Calculated properties

At the PBEsol, at 300 K with vibrations level, NbWB2 (Amm2, No. 38) shows a volume at 300 K with vibrations by PBEsol of 10.77 Å³ per atom.
At the PBEsol, at 300 K with vibrations level, C15 NbBe2 shows a volume at 300 K with vibrations by PBEsol of 11.48 Å³ per atom.
At the PBEsol, at 300 K with vibrations level, TaW2 (P-3m1, No. 164) shows a volume at 300 K with vibrations by PBEsol of 16.28 Å³ per atom.
According to PBEsol, at 300 K with vibrations, CaIrIn4 (Pmma) has a volume at 300 K with vibrations by PBEsol of 22.96 Å³ per atom.
According to PBEsol, at 300 K with vibrations, AuAl9 (Cmcm, No. 63) has a volume at 300 K with vibrations by PBEsol of 17.18 Å³ per atom.
At the PBEsol, at 300 K with vibrations level, La3MgO (Pm-3m, No. 221) shows a volume at 300 K with vibrations by PBEsol of 25.97 Å³ per atom.
At the PBEsol, at 300 K with vibrations level, AlB2-type lutetium diboride (P6/mmm, No. 191) shows a volume at 300 K with vibrations by PBEsol of 10.98 Å³ per atom. As measured, it has a volume of 11.26 Å³/atom (diffraction).
At the PBEsol, at 300 K with vibrations level, CaLaAlO4 (I4mm) shows a volume at 300 K with vibrations by PBEsol of 12.11 Å³ per atom.
According to PBEsol, at 300 K with vibrations, tantalum arsenide (I41md, No. 109) has a volume at 300 K with vibrations by PBEsol of 17.13 Å³ per atom.
According to PBEsol, at 300 K with vibrations, Pd3Tl2Te2 (R-3m, No. 166) has a volume at 300 K with vibrations by PBEsol of 22.42 Å³ per atom.
At the PBEsol, at 300 K with vibrations level, KPd2Si2 (I4/mmm) shows a volume at 300 K with vibrations by PBEsol of 18.67 Å³ per atom.
At the PBEsol, at 300 K with vibrations level, SmCd2 (P6/mmm, No. 191) shows a volume at 300 K with vibrations by PBEsol of 24.18 Å³ per atom. As measured, SmCd2 (P-3m1) has a volume of 24.75 Å³/atom (diffraction).
According to PBEsol, at 300 K with vibrations, BaPd4Ge12 (Im-3) has a volume at 300 K with vibrations by PBEsol of 19.31 Å³ per atom.
According to PBEsol, at 300 K with vibrations, ScNbGaC (P-6m2, No. 187) has a volume at 300 K with vibrations by PBEsol of 15.25 Å³ per atom.
According to PBEsol, at 300 K with vibrations, YbAu (Pm-3m) has a volume at 300 K with vibrations by PBEsol of 22.26 Å³ per atom. As measured, it has a volume of 22.62 Å³/atom (diffraction).
At the PBEsol, at 300 K with vibrations level, LaTh3 (Pm-3m) shows a volume at 300 K with vibrations by PBEsol of 30.98 Å³ per atom.
According to PBEsol, at 300 K with vibrations, Th5Sb4 (P63/mcm, No. 193) has a volume at 300 K with vibrations by PBEsol of 28.43 Å³ per atom.
At the PBEsol, at 300 K with vibrations level, SrPd2Si2 (I4/mmm, No. 139) shows a volume at 300 K with vibrations by PBEsol of 18.34 Å³ per atom.
At the PBEsol, at 300 K with vibrations level, Lu2NiBeB8 (Amm2) shows a volume at 300 K with vibrations by PBEsol of 9.03 Å³ per atom.
According to PBEsol, at 300 K with vibrations, Zr3B4N (R-3m, No. 166) has a volume at 300 K with vibrations by PBEsol of 10.63 Å³ per atom.
At the PBEsol, at 300 K with vibrations level, ScNiAl2 (Cmcm) shows a volume at 300 K with vibrations by PBEsol of 15.75 Å³ per atom.
According to PBEsol, at 300 K with vibrations, NiIn2 (I4/mcm, No. 140) has a volume at 300 K with vibrations by PBEsol of 18.39 Å³ per atom.
At the PBEsol, at 300 K with vibrations level, YThCTe (R3m, No. 160) shows a volume at 300 K with vibrations by PBEsol of 23.05 Å³ per atom.
According to PBEsol, at 300 K with vibrations, double perovskite barium zinc tungstate has a volume at 300 K with vibrations by PBEsol of 13.37 Å³ per atom. Experiment gives it a volume of 13.37 Å³/atom (diffraction).